Computed values

| compound | space group | case | method | volume per atom [Å³ per atom] | observed |
|---|---|---|---|---|---|
| pyrite-type PtSb2 | - | - | PET-OMat-S (machine-learned potential) | 23 | volume 22.28 Å³/atom (diffraction) |
| Ga3AlO6 | Cm | -1.5% uniaxial strain along [001] | SevenNet-0 (machine-learned potential) | 11 | - |
| CeTi2Si2Sb | No. 99 | - | GGA-PBE | 21 | - |
| stannite Cu2CdSnS4 | - | - | SevenNet-l3i5 (machine-learned potential) | 22 | - |
| HfMoN2 | No. 164 | - | GGA-PBE | 11 | - |
| Hf3Nb3Al2C4 | No. 156 | at a pressure of 8 GPa | SevenNet-0 (machine-learned potential) | 14 | - |
| VCuI2F | No. 12 | at a pressure of 1.5 GPa | GGA-PBEsol | 22 | - |
| ordered Hf0.25Ti0.75Si0.5Ge0.5 | No. 6 | -1% uniaxial deformation along [100] | GGA-PBE | 16 | - |
| Sc5In2N7 | No. 12 | - | GGA-PBEsol | 12 | - |
| Sn3Pb3Si2 | No. 156 | - | r2SCAN+rVV10+SOC | 33 | - |
| Al2NP | P3m1 | at 10 GPa | r2SCAN meta-GGA | 14 | - |
| NaTlO2 | R-3m | - | r2SCAN+rVV10 | 13 | - |